First-principles data

## C18H12CuS12 in P-1, -0.75% biaxial strain in the (010) plane
rVV10 results
volume: 12.5 Å³/atom
experiment: unstrained C18H12CuS12 (P-1): volume 12.90 Å³/atom (293 K, diffraction)